| Compound | Space group | System | Method | Volume [Å3/atom] | lab value |
|---|---|---|---|---|---|
| In₄AlN₅ | R3m, #160 | -4.5% strain applied along the [11̄00] axis | HSE06 hybrid DFT | 14.2 | - |
| Sc₂InAlN₄ | P2/m, #10 | - | PET-OMat-S (machine-learned potential) | 11.2 | - |
| BeZn₂Te₃ | P3m1, #156 | at a pressure of 1 GPa | CHGNet 0.3.0 (machine-learned potential) | 26.2 | - |
| NbP₂ | C2/m, #12 | (001) biaxial strain, ε = -1% | r2SCAN+D3(BJ) | 15.6 | - |
| SiSe₂F₅ | C2/m, #12 | - | DFT-LDA | 14.8 | - |
| Te₂SeSO₈ | Cm, #8 | (010) biaxial strain, ε = +3% | DFT (PBEsol) | 16.1 | - |
| In₂SeS₅ | P1, #1 | - | rVV10 | 26.4 | - |
| MgZnGa₆ | P4/mmm, #123 | - | PET-OMat-S (machine-learned potential) | 18.5 | - |
| GeS | R3̄m, #166 | - | rVV10 | 22.7 | GeS (Pnma): volume = 20.48 Å³/atom (diffraction) |
| ThSi2-type YSi₂ | - | (001) biaxial strain, ε = +1% | HSE06 hybrid DFT | 19.2 | unstrained YSi2 (P6/mmm): volume = 17.53 Å³/atom (diffraction) |
| BaMg₂Cu₂ | I4/mmm, #139 | - | MACE-MPA-0 (machine-learned potential) | 23.9 | - |
| CaYNO | P4/mmm, #123 | - | TM | 14.3 | - |